With HSEsol, we obtain for 2H-CuAlO2 ((10-10) plane strained biaxially by +1.6%, remaining dimensions unchanged) a theoretical minimum direct band gap of 3.887 eV, a ΔE vs. the undeformed cell of 8.477 meV per atom and a mean biaxial stress (tension positive) of 8.368 GPa. Calculations on Ba2CuAgO8 in P1, triclinic with LDA yield a volume of 14.1 Å^3/atom. With PET-OMAD-S (machine-learned potential), we obtain for MgAlInSe4 in Imma, orthorhombic a G_Hill of 20.51 GPa, a Young's modulus (Voigt–Reuss–Hill average) of 55.22 GPa, a highest Γ-point phonon frequency of the simulation cell of 319.1 cm-1, a ΔH_mix relative to MgAl2Se4 (Fd-3m) and MgIn2Se4 (Fd-3m) of 9.626 meV per atom, a Poisson's ratio νH in the Hill approximation of 0.346 and a longitudinal sound velocity vl (polycrystalline) of 4.264 km s⁻¹. With r2SCAN, we obtain for Sc3PtZn2 in P-3m1 an E_f of -0.76 eV atom⁻¹. Calculations on MnAgZnIn in P4mm, tetragonal (uniaxially strained by -0.75% along [110]) with HSE06 (remark: doubtful: it relaxed to a cell whose proportions differ from the given one's by over 8%; without LO-TO splitting) yield a maximum zone-center phonon frequency (no LO-TO splitting) of 181 cm-1. With HSE06, we obtain for YZn2Ge in P4/mmm a Debye temperature from elastic wave velocities of 352.6 K. With PBEsol, we obtain for Cs3RbC4N4 in Fmm2, orthorhombic a volume of 29.0 Å^3/atom. With r2SCAN, we obtain for NbRh in P2/m, monoclinic (at a pressure of 12 GPa) a lowest zone-center optical phonon frequency (negative if imaginary) of 87.94 cm-1. With PBEsol, we obtain for Be3Zn3SeTe5 in P3m1, trigonal a Debye temperature from elastic wave velocities of 274.3 K. With PBEsol, we obtain for Mg2AuAl3 in R-3m, rhombohedral an E_f of -0.20 eV atom⁻¹. With r2SCAN+D4, we obtain for CaHOF in R3m, rhombohedral ((0001) in-plane biaxial strain of -0.8%) a ΔE vs. the undeformed cell of 0.728 meV per atom and a mean biaxial stress (tension positive) of -1.081 GPa. Calculations on La2AsSe in R-3m, rhombohedral with PBEsol (remark: without LO-TO splitting) yield a maximum zone-center phonon frequency (no LO-TO splitting) of 181 cm-1. With rMS-RPBEl, we obtain for CdRhNiIn in F-43m, cubic a volume of 15.8 Å^3/atom. With WC, we obtain for Y3LuB4 in Cm, monoclinic a density of electronic states g(E) within roughly 0.4 eV on either side of the Fermi level of 0.652 states/eV per atom. Calculations on BF2 in P21/c with HSE06+D3 yield a lowest zone-center optical phonon frequency (negative if imaginary) of 45.62 cm-1. With r2SCAN, we obtain for Ti2CoNi3Al6 in I4mm, tetragonal an E_f of -0.57 eV atom⁻¹. Calculations on BaMgIn3 in I-4m2, tetragonal ((001) in-plane biaxial strain of +0.5%) with HSE06 yield a volume of 29.8 Å^3/atom. Calculations on ScAgSe2 in P-421m, tetragonal with HSE06 yield a theoretical bandgap of 1.41 eV. With MS2, we obtain for NbOsP in F-43m a theoretical minimum direct band gap of 1.607 eV. With PBEsol, we obtain for Ni3InN in Pm-3m, cubic a calculated density of 9.091 g/cm3, a mean NN distance of 2.068 Å, a unit-cell parameter a of 3.819 Å and a ⟨d⟩ from the Ni site to its 2 NNs of 1.909 Å. In the lab, Ni3InN (Pm-3m) shows a = 3.845 Å (powder diffraction). Calculations on YInSc2Al2N6 in Cm, monoclinic ([001]–[010] shear strain: +3%) with r2SCAN yield a ΔE vs. the undeformed cell of 5.308 meV per atom and a shear component of the stress tensor of 5.086 GPa. With r2SCAN, we obtain for AuAg2 in Immm, orthorhombic a bulk modulus of 120 GPa. With PET-OMat-S (machine-learned potential), we obtain for V7Al in Cmmm, orthorhombic a lowest zone-center optical phonon frequency (negative if imaginary) of 140.2 cm-1. With PET-MAD-S 1.6 (machine-learned potential), we obtain for CsKWO2F4 in Cm, monoclinic a volume of 17.9 Å^3/atom. Calculations on MgHgTe2 in P-4m2, tetragonal with RPA@r2SCAN yield a ΔH_mix relative to HgTe (F-43m) and MgTe (F-43m) of 14.45 meV per atom. Calculations on Au4SnSiS6 in Cm, monoclinic with SevenNet-0+D3(BJ) (machine-learned potential) yield a G_Hill of 5.46 GPa, a Young's modulus (Voigt–Reuss–Hill average) of 15.08 GPa, a Poisson's ratio νH in the Hill approximation of 0.380, a longitudinal sound velocity vl (polycrystalline) of 2.009 km s⁻¹, a vt (polycrystal) of 0.885 km s⁻¹ and a Debye temperature from elastic wave velocities of 105.6 K. Calculations on SrLi2SiTe4 in I-42m, tetragonal ((001) plane strained biaxially by +2.4%, remaining dimensions unchanged) with r2SCAN yield a ΔE vs. the undeformed cell of 7.152 meV per atom and a mean biaxial stress (tension positive) of 1.471 GPa. Calculations on Cs2AgCl in R3m with HSE06 yield a unit-cell parameter a of 5.069 Å, a c-axis lattice parameter of 27.05 Å, a calculated density of 3.386 g/cm3 and a mean NN distance of 3.622 Å. Calculations on Cs3K3Br2ClI3 in Cm, monoclinic with PBEsol yield an E_f of -1.78 eV atom⁻¹. With LDA, we obtain for chalcopyrite BeGeN2 a G_Hill of 147.8 GPa, a Young's modulus (Voigt–Reuss–Hill average) of 360.3 GPa, an elastic stiffness constant C11 of 331.7 GPa, an elastic stiffness constant C12 of 151.9 GPa and an elastic stiffness constant C13 of 149.7 GPa. Calculations on MgCdZn3Se5 in R3m, rhombohedral (constrained to the MgCdZn3S5 lattice) with PBEsol yield a lowest zone-center optical phonon frequency (negative if imaginary) of -25.00 cm-1, a mean high-frequency relative permittivity of 6.742, a direction-averaged n(0) of 2.597 and an optical anisotropy Δn (ne − no) of -0.017. With r2SCAN, we obtain for GeSi5C6 in C222 an E_f of -0.25 eV atom⁻¹.